DFT results

formula & symmetry & case & theory & average volume per atom [A^3/atom] & measured \\
\hline
Hf$_2$NbSe$_3$Te$_3$ & P3m1, no. 156 & biaxially strained by +1% in the (0001) plane & r2SCAN+rVV10 & 27.1 & - \\
Li2HgSiS3Se & Cm & Cm order with 50% unlike pairs & DFT (r2SCAN) & 21.8 & - \\
ordered NbCoSi$_{0.5}$Ge$_{0.5}$ & P$\bar{4}$m2, no. 115 & uniaxial strain ∥ [001]: +1.2% & hybrid DFT (HSE06) & 14.7 & - \\
ordered PtSe$_{1.2}$Te$_{0.8}$ & P$\bar{3}$m1, no. 164 & uniaxial strain ∥ [1$\bar{1}$00]: -0.75% & rVV10 & 23.5 & - \\
Ta$_2$Mo$_8$AlNi & P$\bar{1}$, no. 2 & - & r2SCAN+rVV10 & 15.5 & - \\
Hg$_3$Cd$_3$SSe$_5$ & P3m1, no. 156 & - & DFT (PBEsol) & 28.1 & - \\
AgCu$_2$Al & Pm, no. 6 & uniaxial strain ∥ [010]: +1.2% & DFT (PBEsol) & 13.7 & - \\
Cd2InVAs4 & I-4 & -0.75% biaxial strain in the (001) plane & DFT (PBEsol) & 25.7 & - \\
Y$_2$P & P4/nmm, no. 129 & - & vdW-DF-cx & 22.7 & - \\
Mn$_4$NiC$_2$As & P$\bar{6}$m2, no. 187 & biaxially strained by +1.6% in the (11$\bar{2}$0) plane & MACE-MPA-0 (machine-learned potential) & 11.0 & - \\
PtAgF$_6$ & R$\bar{3}$, no. 148 & - & DFT (LDA) & 12.4 & - \\
WN & P6$_3$/mmc, no. 194 & - & MACE-MPA-0 (machine-learned potential) & 10.1 & WN (P-6m2): volume 10.23 Å³/atom (diffraction) \\
MgTiCdGa & Pmmm, no. 47 & biaxially strained by -1.5% in the (010) plane & vdW-DF2 & 19.0 & - \\
SrB2S4 & Cccm & - & BEEF-vdW & 20.0 & SrB2S4 (R-3): volume 21.93 Å³/atom (diffraction) \\
Cu$_2$ZnGeTe$_4$ & Ama2, no. 40 & uniaxial strain ∥ [010]: +0.75% & DFT (PBEsol) & 26.7 & - \\
Y$_2$S$_2$Se & Immm, no. 71 & - & DFT (PBEsol) & 26.7 & - \\